Compound & Symmetry & System & Functional & Remark & Result & lab value \\
\hline
orthorhombic MoPt2 & Immm, No. 71 & (100) biaxial strain, ε = +0.8% & PET-OMat-S (machine-learned potential) & - & volume 15.5 Å³ per atom & unstrained MoPt2 (Immm): volume = 14.77 Å³/atom (diffraction) \\
trigonal VPtS3Se & P3m1, No. 156 & - & rVV10+SOC & - & density of states within about 0.2 eV of the Fermi level 0.331 states/eV per atom; largest spin moment on one atom 1.167 μB; largest orbital moment on one atom, in size 0.019 μB & - \\
hexagonal KBaSb & P6_3/mmc, No. 194 & - & PET-OMat-S (machine-learned potential) & - & volume 40.4 Å³ per atom & - \\
La2Se3 & C2/c & - & HSE & - & calculated band gap 2.49 eV & La2Se3 (I-43d): band gap = 2.3 eV \\
RbKLi2Te2 & P4mm & - & GGA-PBEsol & without LO-TO splitting & highest zone-center phonon frequency 328 cm⁻¹ & - \\
Ga3AlP2As2 & R3m & +3% biaxial strain in the (11-20) plane & r²SCAN & without LO-TO splitting & highest zone-center phonon frequency 408 cm⁻¹ & - \\
hexagonal NaBeP & P-6m2, No. 187 & - & TASK & - & hole mass (harmonic mean over directions) 0.425 m_e & - \\
orthorhombic lanthanum sesquioxide (La2O3) & Pnma, No. 62 & - & GGA-PBEsol & - & static dielectric constant 36.1 & La2O3 (hexagonal, P-3m1): static permittivity = 30 \\
zircon scandium orthovanadate & - & - & GGA-PBEsol & - & volume 11.7 Å³ per atom & volume = 11.79 Å³/atom (296 K, diffraction) \\
rhombohedral ScNaTe2 & R3m, No. 160 & - & PET-OMAD-S+D3(BJ) (machine-learned potential) & - & lowest optical phonon at the zone centre (negative if imaginary) 69.99 cm⁻¹ & - \\
orthorhombic CaScZn4 & Pmmm, No. 47 & - & HSE & without LO-TO splitting & highest zone-center phonon frequency 225 cm⁻¹ & - \\
rhombohedral cadmium(II) selenide (CdSe) & R3m, No. 160 & - & bond-order (force field) & - & volume 27.6 Å³ per atom & CdSe (P63mc): volume = 28.05 Å³/atom (diffraction) \\